Calculated properties

Compound & Space group & System & expt. & Functional & Remark & Result \\
\hline
Sc$_3$Ag$_2$Zn & P4/mmm, no. 123 & - & - & HSE & - & ΔE$_f$ -0.33 eV per atom \\
zinc hexafluorostannate (ZnSnF$_6$) & R$\bar{3}$, no. 148 & - & - & r²SCAN & - & crystal density 4.659 g/cm³; mean nearest-neighbour (NN) spacing 1.980 Å; ⟨d⟩ from the Zn site to its 6 NNs 2.019 Å \\
magnesium metagermanate (MgGeO$_3$) & R32, no. 155 & constrained to the MgSiO$_3$ lattice & unstrained MgGeO3 (Pbca): optical gap = 5.68 eV (polycrystal, 295 K, diffuse reflectance) & HSE & - & calculated lowest direct bandgap 6.179 eV \\
PtNi$_3$ & R$\bar{3}$m, no. 166 & - & - & r²SCAN & without LO-TO splitting & highest phonon wavenumber at q = 0 (without LO–TO splitting) 264 1/cm \\
manganese metasilicate (MnSiO$_3$) & R$\bar{3}$, no. 148 & - & - & PET-OMat-S (machine-learned potential) & - & wavenumber of the lowest-lying optical phonon at the Brillouin zone centre (negative if imaginary) 163.1 1/cm \\
HfNi2Ga & Fm-3m & - & - & HSEsol & - & density of states within about 0.2 eV of the Fermi energy 0.508 states/eV per atom; mean Fermi speed 4.412 10⁵ m/s \\
double perovskite Ba$_2$ScTaO$_6$ & - & - & band gap = 4.66 eV (powder, diffuse reflectance) & RS-DDH & - & calculated lowest direct bandgap 5.212 eV \\
Co2SnGe2 & P-3m1 & - & - & PET-OMat-S (machine-learned potential) & - & elastic modulus C$_{44}$ 41.43 GPa; Voigt-Reuss-Hill Poisson ratio ν$_{VRH}$ 0.360; polycrystalline longitudinal sound velocity 4.474 km s⁻¹; transverse wave speed c$_T$ in a polycrystalline solid 2.093 km s⁻¹; Debye characteristic temperature from elastic data 280.1 K \\